## Cu2O11Ta4 (space group C2/c, no. 15)
r²SCAN results
magnetic moment: 0.00 Bohr magnetons per atom

## α-HgS
r2SCAN+rVV10 results
magnetic moment: 0.00 Bohr magnetons per atom

## FeGe2O7Y (space group C2/m, no. 12)
r2SCAN+U results
magnetic moment: 0.00 Bohr magnetons per atom

## K2MgS2 (space group Ibam, no. 72)
r²SCAN results
magnetic moment: 0.00 Bohr magnetons per atom

## AlO3Y (space group Pnma, no. 62)
HSE06 results
magnetic moment: 0.00 Bohr magnetons per atom

## Na (space group Im-3m, no. 229)
r²SCAN results
magnetic moment: 0.00 Bohr magnetons per atom

## Ru3Sb (space group P63/mmc, no. 194)
r²SCAN results
magnetic moment: 0.37 Bohr magnetons per atom

## LuScPd (space group P-62m)
r²SCAN results
magnetic moment: 0.00 Bohr magnetons per atom

## Mg2Pd2Al (space group I4/mmm)
r²SCAN results
magnetic moment: 0.00 Bohr magnetons per atom

## N3Re2 (space group Cmcm, no. 63)
r²SCAN results
magnetic moment: 0.00 Bohr magnetons per atom

## SeTa3 (space group P42/nbc, no. 133)
r2SCAN+rVV10 results
magnetic moment: 0.00 Bohr magnetons per atom

## LaInSbN (space group P3m1)
HSE06 results
magnetic moment: 0.00 Bohr magnetons per atom

## BaCuGa (space group I41md, no. 109)
r²SCAN results
magnetic moment: 0.00 Bohr magnetons per atom

## Co2GaN3 (space group Imm2, no. 44)
r²SCAN results
magnetic moment: 0.00 Bohr magnetons per atom

## AlO4Ta (space group I-4m2, no. 119)
r²SCAN results
magnetic moment: 0.00 Bohr magnetons per atom

## Ga2Zr (space group Imma, no. 74)
r²SCAN results
magnetic moment: 0.00 Bohr magnetons per atom

## AgCrSe2 (space group R3m, no. 160)
r2SCANh results
magnetic moment: 0.00 Bohr magnetons per atom
experiment: saturation moment per atom = 0.7 μB (hexagonal delafossite-type, polar R3m, single crystal, in a saturating field, pulsed-field magnetization)

## N6Si2Sr5 (space group C2/c, no. 15)
r²SCAN results
magnetic moment: 0.00 Bohr magnetons per atom

## CoCuPt2 (space group R-3m, no. 166)
r²SCAN results
magnetic moment: 0.61 Bohr magnetons per atom

## Bi2S2Te2Zn (space group R-3m, no. 166)
r2SCAN+rVV10 results
magnetic moment: 0.00 Bohr magnetons per atom

## KSrMg2SnSi (space group P4/nmm)
r2SCAN+rVV10 results
magnetic moment: 0.00 Bohr magnetons per atom

## Ca3Ge2Li4N6 (space group C2/m, no. 12)
r²SCAN results
magnetic moment: 0.00 Bohr magnetons per atom

## ZrSe (space group I41md)
r2SCAN+rVV10 results
magnetic moment: 0.00 Bohr magnetons per atom

## B2 AlIr
r²SCAN results
magnetic moment: 0.00 Bohr magnetons per atom

## CMoTa (space group P-3m1, no. 164)
GGA-PBEsol results
magnetic moment: 0.00 Bohr magnetons per atom

## CuIn4Pd3 (space group Im-3m, no. 229)
r2SCAN+rVV10 results
magnetic moment: 0.00 Bohr magnetons per atom

## Be7Ge8P16Si (space group P-4, no. 81)
r2SCANh results
magnetic moment: 0.00 Bohr magnetons per atom

## Pt2PbSb (space group Pmmn)
r²SCAN results
magnetic moment: 0.00 Bohr magnetons per atom

## TlSrVO4 (space group P212121)
r²SCAN results
magnetic moment: 0.00 Bohr magnetons per atom

## NaMgAlB26C6N20 (space group P3)
r²SCAN results
magnetic moment: 0.00 Bohr magnetons per atom

## Cu4MgTh (space group F-43m, no. 216)
r²SCAN results
magnetic moment: 0.00 Bohr magnetons per atom

## Nb2NiO6 (space group Pbcn, no. 60)
r2SCAN+U+rVV10 results
remark: the magnetic order is undecided
magnetic moment: 0.22 Bohr magnetons per atom